Task: estimate the PET-OMat-S (machine-learned potential) result for RbAlGeBr$_{6}$ in P312 (remark: without LO-TO splitting).
Answer: highest Γ-point phonon frequency 278 1/cm

Q: What does r²SCAN give for MgBe$_{4}$S$_{2}$Se$_{3}$ in R3m (remark: without LO-TO splitting)?
A: The highest Γ-point phonon frequency is 614 1/cm.

Task: estimate the GGA-PBEsol result for HgInAt$_{4}$ in I$\bar{4}$ (remark: without LO-TO splitting).
Answer: highest Γ-point phonon frequency 112 1/cm

Task: estimate the r²SCAN result for AuGaSe$_{2}$ in I$\bar{4}$2d (on the lattice of AgGaSe2) (remark: without LO-TO splitting).
Answer: highest Γ-point phonon frequency 230 1/cm

Q: What does GGA-PBEsol give for Au$_{3}$Ag$_{4}$ in Immm (+3.6% uniaxial strain along [010], other dimensions held) (remark: without LO-TO splitting)?
A: The highest Γ-point phonon frequency is 144 1/cm.

Task: estimate the MACE-MPA-0 (machine-learned potential) result for In$_{3}$Al$_{2}$As$_{3}$Sb$_{2}$ in R3m (+3% biaxial strain in the (10-10) plane, other dimensions held) (remark: without LO-TO splitting).
Answer: highest Γ-point phonon frequency 300 1/cm

Task: estimate the r²SCAN result for MgCd2ZnO4 in R3m (remark: without LO-TO splitting).
Answer: highest Γ-point phonon frequency 612 1/cm

Q: What does HSE give for HfNi$_{2}$Si$_{2}$ in I4/mmm (at 10 GPa) (remark: without LO-TO splitting)?
A: The highest Γ-point phonon frequency is 548 1/cm.

Q: What does GFN1-xTB (tight binding) give for InAlPAs in Pmm2 (remark: without LO-TO splitting)?
A: The highest Γ-point phonon frequency is 396 1/cm.

Task: estimate the PBEsol+D3(BJ) result for H$_{5}$NI$_{2}$ in Imm2 (remark: without LO-TO splitting).
Answer: highest Γ-point phonon frequency 3054 1/cm

Task: estimate the GGA-PBEsol result for Au$_{6}$Bi$_{3}$Te$_{2}$Se in Cm (remark: without LO-TO splitting).
Answer: highest Γ-point phonon frequency 145 1/cm

Task: estimate the r²SCAN+D3(BJ) result for Ti$_{2}$Sn$_{3}$S$_{7}$Se$_{3}$ in P3m1 (remark: without LO-TO splitting).
Answer: highest Γ-point phonon frequency 372 1/cm

Q: What does PET-MAD-S 1.6 (machine-learned potential) give for Ti$_{2}$Au$_{2}$CuZnAl$_{2}$ in P$\bar{4}$m2 (remark: without LO-TO splitting)?
A: The highest Γ-point phonon frequency is 295 1/cm.

Q: What does r²SCAN give for RhAsTe in Pca21 (remark: without LO-TO splitting)?
A: The highest Γ-point phonon frequency is 256 1/cm.

Q: What does PET-MAD-S 1.6 (machine-learned potential) give for Mg2Hg2ZnS5 in R3m (on the lattice of Cd2Hg2ZnS5) (remark: without LO-TO splitting)?
A: The highest Γ-point phonon frequency is 374 1/cm.

Task: estimate the optPBE-vdW result for WMoPt2 in Pmmm (remark: without LO-TO splitting).
Answer: highest Γ-point phonon frequency 191 1/cm

Q: What does SevenNet-0 (machine-learned potential) give for NaInSnF$_{6}$ in P312 (-0.5% biaxial strain in the (0001) plane) (remark: without LO-TO splitting)?
A: The highest Γ-point phonon frequency is 511 1/cm.

Q: What does SevenNet-0 (machine-learned potential) give for Fe$_{3}$Al$_{2}$Si in P4/mmm (remark: without LO-TO splitting)?
A: The highest Γ-point phonon frequency is 300 1/cm.

Q: What does r²SCAN give for CoCuSn4 in P4/mmm (remark: without LO-TO splitting)?
A: The highest Γ-point phonon frequency is 186 1/cm.

Q: What does HSE give for NiSnF$_{6}$ in R$\bar{3}$ (-3% uniaxial strain along [0001]) (remark: without LO-TO splitting)?
A: The highest Γ-point phonon frequency is 641 1/cm.

Q: What does HSE12s give for LaLiSTe in R$\bar{3}$m (-0.75% biaxial strain in the (10-10) plane) (remark: without LO-TO splitting)?
A: The highest Γ-point phonon frequency is 320 1/cm.

Task: estimate the MACE-MPA-0 (machine-learned potential) result for Ti$_{2}$AlCu in P4/mmm (remark: without LO-TO splitting).
Answer: highest Γ-point phonon frequency 318 1/cm

Q: What does r²SCAN give for AuCu3Zn4 in P4/mmm (+4.5% shear strain between [100] and [001]) (remark: without LO-TO splitting)?
A: The highest Γ-point phonon frequency is 221 1/cm.

Task: estimate the MACE-MPA-0 (machine-learned potential) result for rutile MoO$_{2}$ in P4$_{2}$/mnm (remark: without LO-TO splitting).
Answer: highest Γ-point phonon frequency 602 1/cm
Measurements on MoO2 (monoclinic, P21/c) find a highest zone-centre phonon of 740 cm⁻¹ (film, Raman spectroscopy).

Q: What does r²SCAN give for GeSi$_{4}$C$_{4}$Sn in P3m1 (remark: without LO-TO splitting)?
A: The highest Γ-point phonon frequency is 868 1/cm.

Q: What does rVV10 give for WMo$_{2}$Se$_{2}$Te$_{4}$ in P$\bar{6}$m2 (remark: without LO-TO splitting)?
A: The highest Γ-point phonon frequency is 277 1/cm.

Q: What does r²SCAN give for Si$_{3}$C$_{2}$ in Cm (+1.6% biaxial strain in the (001) plane) (remark: without LO-TO splitting)?
A: The highest Γ-point phonon frequency is 922 1/cm.

Task: estimate the GGA-PBEsol result for K$_{5}$InO$_{4}$ in P2/m (remark: without LO-TO splitting).
Answer: highest Γ-point phonon frequency 410 1/cm

Task: estimate the r²SCAN result for InB$_{4}$NAs$_{4}$ in R3m (+1.2% biaxial strain in the (10-10) plane) (remark: without LO-TO splitting).
Answer: highest Γ-point phonon frequency 922 1/cm

Task: estimate the r²SCAN result for Hf$_{2}$MnRh in P4/mmm (-0.8% uniaxial strain along [110]) (remark: without LO-TO splitting).
Answer: highest Γ-point phonon frequency 247 1/cm

Q: What does GGA-PBEsol give for Hf$_{3}$TiSe$_{8}$ in C2/m (remark: without LO-TO splitting)?
A: The highest Γ-point phonon frequency is 254 1/cm.

Task: estimate the r²SCAN result for LaPd$_{4}$Al$_{3}$ in R$\bar{3}$m (remark: without LO-TO splitting).
Answer: highest Γ-point phonon frequency 329 1/cm